{"formula": "rhombohedral Nb3WS8", "sg": "R3m", "xc": "r2SCAN, from the Fermi surface", "average unscreened plasma frequency [eV]": 2.60}
{"formula": "rhombohedral AgMo6S8", "sg": "R-3", "xc": "r2SCAN+rVV10, from the Fermi surface", "average unscreened plasma frequency [eV]": 1.74}
{"formula": "tetragonal CaNi2Ge2", "sg": "I4/mmm", "xc": "r2SCAN, from the Fermi surface", "average unscreened plasma frequency [eV]": 5.28}
{"formula": "ScAuGe", "sg": "P-6m2", "xc": "r2SCAN, from the Fermi surface", "average unscreened plasma frequency [eV]": 1.46}
{"formula": "rhombohedral SrSn3", "sg": "R-3m", "xc": "r2SCAN, from the Fermi surface", "average unscreened plasma frequency [eV]": 3.35}
{"formula": "γ′-TiCo3", "xc": "PBE, from the Fermi surface", "average unscreened plasma frequency [eV]": 4.67}
{"formula": "rhombohedral Mn2Cu4InAl", "sg": "R-3m", "xc": "r2SCAN, from the Fermi surface", "average unscreened plasma frequency [eV]": 6.92}
{"formula": "trigonal platinum ditelluride", "sg": "P-3m1", "xc": "r2SCAN+rVV10, from the Fermi surface", "average unscreened plasma frequency [eV]": 4.08, "experiment": "plasma energy = 3.43 eV (in the basal plane, 10 K, Drude-Lorentz fit to infrared conductivity)"}
{"formula": "orthorhombic Nb5Pt3", "sg": "Pmn2_1", "xc": "r2SCAN, from the Fermi surface", "average unscreened plasma frequency [eV]": 2.27}
{"formula": "zinc blende silver(I,III) oxide", "xc": "r2SCAN, from the Fermi surface", "average unscreened plasma frequency [eV]": 4.15}
{"formula": "hexagonal SnTaS2", "sg": "P6_3/mmc", "xc": "r2SCAN, from the Fermi surface", "average unscreened plasma frequency [eV]": 4.34}
{"formula": "cubic Mn3SnH", "sg": "Pm-3m", "xc": "r2SCAN, from the Fermi surface", "average unscreened plasma frequency [eV]": 3.14}